Computed values

* RbTlGe$_{2}$Cl$_{6}$ (R3): hybrid DFT (HSE06) calculated bandgap energy 4.34 eV
* ZrPd3 (I4/mmm): hybrid DFT (HSE06) elastic constant C$_{13}$ 143.4 GPa, elastic constant C$_{33}$ 259.3 GPa, elastic constant C$_{44}$ 96.79 GPa, Voigt-Reuss-Hill Poisson ratio ν$_{VRH}$ 0.319, polycrystalline longitudinal elastic wave velocity v$_{l}$ 5.120 km/s, isotropic aggregate V$_{S}$ 2.641 km/s
* ordered CdS$_{0.25}$Se$_{0.75}$ (R-3m): DFT (r2SCAN) (remark: doubtful: the gap is so narrow that the bands may be crossed or inverted) calculated direct band gap 0.201 eV
* RbNaPtH2 (R3m): DFT (LDA) frequency of the lowest Γ-point optical mode (negative values denote imaginary frequencies) 49.10 1/cm, ε$_{∞}$ (isotropic average) 4.114, zero-frequency electronic refractive index (directional average) 2.028, double refraction (n$_{e}$ − n$_{o}$) -0.237
* Cu$_{2}$ZnGeTeS$_{3}$ (Cm): r2SCAN+SOC (remark: doubtful: it includes the strain energy of another functional's geometry) E$_{form}$ -0.45 eV per atom
* HfTi2Al4 (I4/mmm): TM E$_{form}$ -0.40 eV per atom
* AgGa$_{3}$As$_{2}$S$_{2}$ (P-4m2), at the lattice parameters of AgGa$_{3}$As$_{2}$Se$_{2}$: DFT (r2SCAN) frequency of the lowest Γ-point optical mode (negative values denote imaginary frequencies) 37.94 1/cm
* MgY$_{2}$HfO$_{6}$ (R-3): PET-OMAD-S+D3(BJ) (machine-learned potential) elastic constant C$_{44}$ 41.02 GPa, Voigt-Reuss-Hill Poisson ratio ν$_{VRH}$ 0.261, polycrystalline longitudinal elastic wave velocity v$_{l}$ 5.396 km/s, isotropic aggregate V$_{S}$ 3.067 km/s, Θ$_{D}$ (elastic) 442.4 K
* ordered AlAs$_{0.75}$Sb$_{0.25}$ (P3m1), at the lattice parameters of Ga$_{4}$As$_{3}$Sb: DFT (r2SCAN) (remark: without LO-TO splitting) maximum zone-center phonon frequency (no LO-TO splitting) 384 1/cm
* Ti$_{6}$Ga$_{2}$BC (C2/m): MS-PBEl density of electronic states g(E) within roughly 0.4 eV on either side of the Fermi level 0.656 states/eV per atom
* BeCu2BrCl3 (Cm): RS-DDH calculated bandgap energy 4.90 eV
* Mg2Zn3S4Te (R3m), +1.5% biaxial strain in the (0001) plane: DFT (PBEsol) average volume per atom 22.7 Å3/atom
* Cs2LiTlCl6 (Fm-3m), +1% biaxial strain in the (001) plane: DFT (r2SCAN) (remark: without LO-TO splitting) maximum zone-center phonon frequency (no LO-TO splitting) 261 1/cm
* WInO$_{4}$ (Cmmm), +3% (001) biaxial strain: DFT (LDA) calculated bandgap energy 0.00 eV
* TiAg (P-3m1), (4+4) SL: DFT (PBEsol) volumetric mass density 7.734 g/cc, nearest-neighbor distance averaged over all atoms 2.822 Å, lattice parameter a 2.886 Å, unit cell dimension c 18.54 Å, Ti–neighbour distance averaged over the 12 closest atoms 2.857 Å, Ag–neighbour distance averaged over the 12 closest atoms 2.883 Å
* GeSi3 (I-42d), +3% uniaxial strain along [100]: DFT (LDA) (remark: without LO-TO splitting) maximum zone-center phonon frequency (no LO-TO splitting) 493 1/cm; vs observed: Si0.75Ge0.25 (diamond-type random alloy, Fd-3m): highest zone-centre phonon 502 cm⁻¹ (film, 300 K, Raman scattering)